Calculations on Hf3Ru2Au (space group P4/mmm) with r²SCAN yield an interband contribution to ε_2 at 3 eV of 12 and an interband contribution to ε_2 at 5 eV of 12. Calculations on rhombohedral Mg₈Pt₆Sc (space group R3̄, No. 148) with r²SCAN yield a R(450 nm) of 55 %, a R(550 nm) of 51 %, a R(633 nm) of 55 % and a R(650 nm) of 57 %. Measurements on CaCrO7P2 (P-1) find a volume of 11.85 Å³/atom (diffraction). Calculations on monoclinic CaCrO₇P₂ (space group P2₁/c, No. 14) with r2SCAN+U yield an average volume per atom of 12.0 A^3/atom. Calculations on trigonal Ca₂Ge₂K₂O₇ (space group P3̄1m, No. 162) with r²SCAN yield a CBM effective mass of 0.46 m₀. Calculations on monoclinic CaGe₂N₂Sr₂ (space group P2₁/m, No. 11) with r²SCAN yield an interband contribution to ε_2 at 3 eV of 6.1 and an interband contribution to ε_2 at 5 eV of 5.7. With r²SCAN, we obtain for tetragonal ordered YPt₂Sn₀.₅Si₁.₅ (space group P4̄m2, No. 115) an interband contribution to ε_2 at 3 eV of 10 and an interband contribution to ε_2 at 5 eV of 8.8. With r²SCAN, we obtain for monoclinic NiSe₄V₂ (space group C2/m, No. 12) a C_abs/V of a small sphere in water (400–700 nm) of 12 μm²/μm³ and a C_abs/V of a small sphere in water (700–1350 nm) of 4.8 μm²/μm³. Calculations on triclinic C₁₄H₂₂Cl₄N₂NiO₁₀ (space group P1̄, No. 2) with r2SCAN+rVV10 yield an average net Bader charge per N atom of -1.32 e, an average net Bader charge per H atom of 0.28 e, an average net Bader charge per Ni atom of 1.40 e, an average net Bader charge per C atom of 0.61 e, an average net Bader charge per O atom of -1.26 e and an average net Bader charge per Cl atom of -0.22 e. With r²SCAN, we obtain for TmFe4Si2 (space group Pnnm) an unscreened plasma frequency of 3.10 eV, an rms Fermi velocity ⟨v_F²⟩^(1/2) of 3.57 ×10⁵ m/s, a bulk resistivity × electron mean free path of 20.5 ×10⁻¹⁶ Ω m², a minimum plasma frequency of 2.70 eV, an ω_p,max of 3.49 eV and a ρλ along the most favorable axis of 17.6 ×10⁻¹⁶ Ω m². Calculations on HoAu2Si2 (space group I4/mmm) with r²SCAN (remark: 4f levels left out) yield a calculated fundamental gap including spin–orbit effects of 0.00 eV. With r²SCAN, we obtain for orthorhombic Fe₂Ir (space group Cmcm, No. 63) a shear elastic modulus of 104 GPa, a Young's modulus (Y) of 269 GPa, a Poisson's ratio of 0.30, a density of 12.9 g/cm^3, an inverse volume compressibility of 221 GPa and a universal anisotropy of 0.73. Calculations on Ti8C5 (space group R-3m) with r²SCAN yield a wavelength at the reflectance minimum of 600 nm and a reflectance at the dip of 41 %. With r²SCAN, we obtain for tetragonal NiPPd (space group P4/nmm, No. 129) a C_abs/V of a small sphere in water (400–700 nm) of 16 μm²/μm³ and a C_abs/V of a small sphere in water (700–1350 nm) of 9.8 μm²/μm³. Calculations on tetragonal Rh₂Si₂Tm (space group I4/mmm, No. 139) with r²SCAN yield a bulk modulus of 172 GPa. Calculations on monoclinic CaIr₃P₂ (space group C2/m, No. 12) with r²SCAN yield a Ca 3d partial density of states at the Fermi level per eV per Ca atom of 0.16, an Ir 5d partial density of states at the Fermi level per eV per Ir atom of 0.36 and a P 3p partial density of states at the Fermi level per eV per P atom of 0.17. Calculations on rhombohedral Ba₂Ca₂Mg₁₅ (space group R3̄m, No. 166) with r²SCAN yield an average volume per atom of 28.4 A^3/atom. With r2SCAN+rVV10, we obtain for rhombohedral Bi₂MgTe₄ (space group R3̄m, No. 166) an energy separation between the two highest valence bands of 0.43 eV. Calculations on monoclinic CoO₈P₂W (space group P2₁/m, No. 11) with r2SCAN+U shifted to the HSE06 gap yield a n(0) of 1.87, an electronic contribution to the dielectric constant of 3.48, an index of refraction at 589 nm of 1.92, a Δn (long-wavelength limit) of 0.061, a 589 nm birefringence of 0.101 and a direct-transition absorption onset at α = 1 × 10⁴ cm⁻¹ of 2.70 eV. With r2SCAN+U+rVV10, we obtain for trigonal Ag₂Cl₉FeRb₃ (space group P3̄m1, No. 164) an Ag 4d partial density of states at the Fermi level per eV per Ag atom of 0.32, a Fe 3d partial density of states at the Fermi level per eV per Fe atom of 0.010 and a Cl 3p partial density of states at the Fermi level per eV per Cl atom of 0.11. With r2SCAN+U, we obtain for triclinic CdCoO₇P₂ (space group P1, No. 1) a hole eff. mass (3° from c) of 5.4 m₀, an effective mass of holes in a direction inclined at 15° to [110] of 17 m₀ and an effective mass of holes in a direction inclined at 8° to [11̄0] of 49 m₀. Calculations on orthorhombic ordered Ta₀.₅Nb₁.₅Ga (space group Cmmm, No. 65) with r²SCAN (remark: metallic, and in good metals electrons carry most of the heat) yield a ratio of bulk modulus to shear modulus of 3.25, a longitudinal sound velocity of 4.99 km s⁻¹, a S-wave velocity V_S of 2.33 km s⁻¹, a mean acoustic wave velocity of 2.63 km s⁻¹, a Debye temperature T_D of 305 K and a glass limit of κ_lat of 0.82 W m⁻¹ K⁻¹. Calculations on tetragonal InPd₅Y₂Zn₂ (space group P4/mbm, No. 127) with r²SCAN yield a formation energy from the elements of -0.75 eV/atom. With r2SCAN+rVV10, we obtain for monoclinic Au₂SnTe (space group P2₁/m, No. 11) an EFG V_zz (Sn) of 17.8 ×10²¹ V/m², a quadrupole asymmetry parameter for tin of 0.56, an EFG V_zz (Te) of -21.4 ×10²¹ V/m² and a quadrupole asymmetry parameter for tellurium of 0.23. With r2SCAN+U+rVV10, we obtain for orthorhombic Br₅CuLiNa₂ (space group Cmc2₁, No. 36) an abs(C_Q) for Cu of 79.1 MHz and a highest nuclear quadrupole resonance frequency of copper of 40.0 MHz.